## H4 Si1 (C2/c), at 6 GPa
r²SCAN0 results
calculated minimum direct band gap: 7.530 eV
median optical transition energy E_med: 10.59 eV

## ordered Mg0.5Zn0.5MoO4 (P2)
HSE06@PBE results
calculated minimum direct band gap: 4.215 eV

## H1 Na1 Se1 (P2_1/m), under +1.5% shear between [001] and [010]
HISS results
calculated minimum direct band gap: 4.009 eV
mh* (harmonic average over directions): 0.723 m_0
strain energy per atom: 0.083 meV/atom
shear stress τ: 0.092 GPa

## cinnabar CdTe
AM05 results
remark: doubtful: the gap is so narrow that the bands may be crossed or inverted
calculated minimum direct band gap: 0.205 eV
measured: CdTe (F-43m): band gap = 1.45 eV (298 K)

## Be3 Hg3 Se1 Te5 (P3m1), +1% strain applied along the [0001] axis
MN12-SX results
calculated minimum direct band gap: 0.308 eV

## Cu2CdSiTe4 (Ama2)
DFT (PBEsol) results
calculated minimum direct band gap: 0.210 eV

## O4 Pb3 (Pbam), (001)-plane biaxial strain: +0.5%
HSE12s results
calculated minimum direct band gap: 2.741 eV
mh* (harmonic average over directions): 0.675 m_0

## B5 H9 (I4mm)
HSE06+D3(BJ) results
calculated minimum direct band gap: 6.924 eV
median optical transition energy E_med: 10.72 eV

## ordered MoS0.25Se1.5Te0.25 (Cm)
rev-vdW-DF2 results
calculated minimum direct band gap: 1.013 eV

## I1 Li1 Ni2 O6 (R3)
r2SCAN meta-GGA results
calculated minimum direct band gap: 1.938 eV

## C10H10Br2N2 (P-1), at 2 GPa
r²SCAN+D3(BJ) results
calculated minimum direct band gap: 1.328 eV

## Ge1 Li2 Mg1 Se4 (I-42m)
PBEsol0 results
calculated minimum direct band gap: 3.305 eV

## monoclinic HfO2 (P21/c), +1.5% shear strain between [010] and [001]
DFT (PBEsol) results
calculated minimum direct band gap: 4.042 eV
measured: unstrained HfO2 (monoclinic, P21/c): smallest direct gap = 5.61 eV (powder, 300 K, diffuse reflectance)

## O6 Ta2 Zn1 (C2), (001)-plane biaxial strain: +2.4%, cell clamped out of plane
HSE06 hybrid DFT results
calculated minimum direct band gap: 5.536 eV
measured: unstrained O6 Ta2 Zn1 (Pbcn): band gap = 4.36 eV

## ordered Ge0.4Si0.6 (Imma)
HSE06 hybrid DFT results
calculated minimum direct band gap: 1.001 eV

## O2BrF (Cc)
GLLB-SC results
calculated minimum direct band gap: 5.002 eV

## Cl2 F3 I1 Si1 (Cmce)
DSH results
calculated minimum direct band gap: 5.739 eV

## Ga2 Se2 Te1 (I4_1md)
GW (G0W0 from HSE06) results
calculated minimum direct band gap: 3.264 eV

## ordered BeCdSe1.5Te0.5 (C2)
HSEsol results
calculated minimum direct band gap: 2.324 eV

## Pb2 Te5 Zn3 (R3m), at 3 GPa
HSE06 hybrid DFT results
calculated minimum direct band gap: 1.489 eV

## S1 Sb2 Te2 (Cm)
HSE06@PBE results
calculated minimum direct band gap: 0.817 eV

## ordered Cd0.5Hg0.5S0.25Se0.75 (R3m)
HSE06 hybrid DFT results
calculated minimum direct band gap: 0.485 eV

## B2 Ge1 Mg1 O6 (R-3), at 2 GPa
HSE06 hybrid DFT results
calculated minimum direct band gap: 6.950 eV
median optical transition energy E_med: 14.56 eV

## ordered Cd0.5Mg0.5S (I-42d), lattice parameters set to PbMgS2 values
SCAN+rVV10 results
calculated minimum direct band gap: 1.902 eV

## Nb1 O9 Sr4 Ta1 (P3c1)
HSE06 hybrid DFT results
calculated minimum direct band gap: 5.632 eV

## C1 O3 Pb1 (Pmmn)
M08-HX results
calculated minimum direct band gap: 7.775 eV
measured: C1 O3 Pb1 (Pnma): band gap = 4.4 eV

## ordered Hf0.25Zr1.75N2O (Imm2)
DD-PBE0 results
calculated minimum direct band gap: 2.998 eV

## I-Cu2WS4
HSE06 hybrid DFT results
calculated minimum direct band gap: 2.436 eV

## Mo1 Se6 W2 (P-6m2)
HSE06+D3 results
calculated minimum direct band gap: 1.782 eV

## ordered Cs1.5Rb0.25K0.25HgP (Cm)
r2SCAN meta-GGA results
calculated minimum direct band gap: 0.976 eV

## Cs2 I6 Li1 Y1 (Fm-3m), under uniaxial strain of +2% in the [110] direction, other dimensions fixed
B1WC results
calculated minimum direct band gap: 4.002 eV
strain energy per atom: 1.091 meV/atom
uniaxial stress σ (positive in tension): 0.496 GPa

## alpha-cristobalite SiO2 (P4_12_12)
WC results
calculated minimum direct band gap: 5.623 eV
measured: SiO2 (P42/mnm): optical gap = 8.75 eV (single crystal, 290 K, optical absorption threshold)